DFT results

ScInGa2O6 (space group P-3m1), -3% biaxial strain in the (10-10) plane by PBEsol => static dielectric constant 18.3
CdMgSSe (space group P3m1, No. 156), biaxially strained by -0.75% in the (0001) plane by PBE => static dielectric constant 8.4
In2Te5 (space group I4/m, No. 87), uniaxial [001] strain of +2.25%, laterally clamped by PBEsol (remark: doubtful) => static dielectric constant 24.1
InAl2P3 (space group P3m1, No. 156) by PBEsol => static dielectric constant 11.4
Ga3AlO6 (space group R3, No. 146) by PBEsol => static dielectric constant 13.8
CaSnO3 (space group R-3), +0.5% uniaxial strain along [0001] by PBEsol => static dielectric constant 10.8; vs observed: unstrained CaSnO3 (perovskite, Pnma): static permittivity 14 (ceramic, 293 K, at 1 MHz)
Be3ZnS3Se (space group R3m, No. 160) by r2SCAN => static dielectric constant 7.9
CO2 (space group P3221), at 2.5 GPa by PBEsol => static dielectric constant 8.2; vs observed: CO2 (Pa-3) at ambient pressure: static permittivity 2.12 (polycrystal, 96% dense, time-domain reflectometry)
K2NaCl3 (space group P-3m1, No. 164) by PBE => static dielectric constant 6.1
YLuSi2O7 (space group C2, No. 5) by PBEsol => static dielectric constant 9.0
t-HfO2 by LDA => static dielectric constant 45.4; vs observed: HfO2 (phase not stated): static permittivity 25 (gate dielectric)
YAlO3 (space group R32, No. 155) by PBEsol => static dielectric constant 18.0; vs observed: YAlO3 (Pnma): static permittivity 16 (300 K, at 10 GHz)
PbSb2O6-type CaSb2O6 (space group P-31m, No. 162) by PBEsol => static dielectric constant 9.5
w-BN, under biaxial strain of +3% in the (0001) plane, other dimensions fixed by PBE => static dielectric constant 7.2; vs observed: unstrained BN (phase not stated): static permittivity 4.15 (283 K, at 1 MHz)
GeSiC2 (space group P-6m2, No. 187), biaxially strained by +1.5% in the (0001) plane by PBE+D3(BJ) => static dielectric constant 15.8
h-MgO (space group P63/mmc, No. 194), uniaxial [0001] strain of +2.25%, laterally clamped by PBE => static dielectric constant 9.0; vs observed: unstrained MgO (Fm-3m): static permittivity 9.7 (298 K)
LiNO3 (space group R-3c, No. 167), uniaxial [11-20] strain of -0.5% by PBEsol => static dielectric constant 6.9
Tl3AsS3 (space group R3m) by PBEsol (remark: doubtful) => static dielectric constant 25.9
NaAlH4 (space group I41/a), -4.5% biaxial strain in the (001) plane, other dimensions held by PBE => static dielectric constant 10.0
CaSO4 (space group F-43m, No. 216), uniaxial [111] strain of +2%, laterally clamped by RPBE => static dielectric constant 3.7; vs observed: unstrained CaSO4 (anhydrite, Cmcm): static permittivity 6.3
rutile TiO2 (space group P42/mnm, No. 136) by PBEsol => static dielectric constant 442.4; vs observed: static permittivity 100 (rutile, static)
ZnSe (space group P63mc, No. 186), at the lattice parameters of ZnS by PBEsol => static dielectric constant 8.6; vs observed: unstrained ZnSe (F-43m): static permittivity 8.7
Cs2SiF6 (space group Fm-3m, No. 225), uniaxial [111] strain of +1% by PBEsol => static dielectric constant 5.7
InGa3Se2S2 (space group P3m1, No. 156), pressure: 3 GPa by PBE+D3(BJ) (remark: doubtful) => static dielectric constant 10.3
GeSi3O8 (space group C2/m, No. 12), under biaxial strain of +2% in the (100) plane, other dimensions fixed by PBEsol => static dielectric constant 12.9
TiSnO4 (space group Pnc2, No. 30) by PBE => static dielectric constant 22.8
willemite-II Si3N4 (space group I-43d), at 6 GPa by PBEsol => static dielectric constant 9.5; vs observed: Si3N4 (phase not stated) at ambient pressure: static permittivity 7 (298 K)
zinc blende CdS (space group F-43m, No. 216), uniaxial [001] strain of -1% by PBEsol (remark: doubtful) => static dielectric constant 9.9; vs observed: unstrained CdS (wurtzite, zincblende): static permittivity 8.9 (300 K)
Cs2Rb2Cl3Br (space group P4mm), +0.8% biaxial strain in the (100) plane by PBE => static dielectric constant 11.3
Mg2SiGeO6 (space group R3, No. 146) by LDA => static dielectric constant 9.6
alpha-NaAlO2, uniaxial [1-100] strain of +1%, laterally clamped by PBE => static dielectric constant 9.1
2H-WSe2, uniaxial [0001] strain of -4.5% by PBE+D3(BJ) => static dielectric constant 14.5; vs observed: unstrained WSe2 (P63/mmc): static permittivity 16 (in the basal plane)